Calculated properties

calcium fluoride (Pnnm, No. 58) by DFT (r2SCAN) (remark: without LO-TO splitting) -> ω_max(Γ) 435 cm^-1 [experiment: CaF2 (fluorite, Fm-3m): highest zone-centre phonon = 323 cm⁻¹ (single crystal, 300 K, Raman spectroscopy)]
Al2 In1 N5 Sc2 (C2/m, No. 12) by DFT (r2SCAN) -> ⟨ε_∞⟩ 7.040, n_∞ (orientational average) 2.653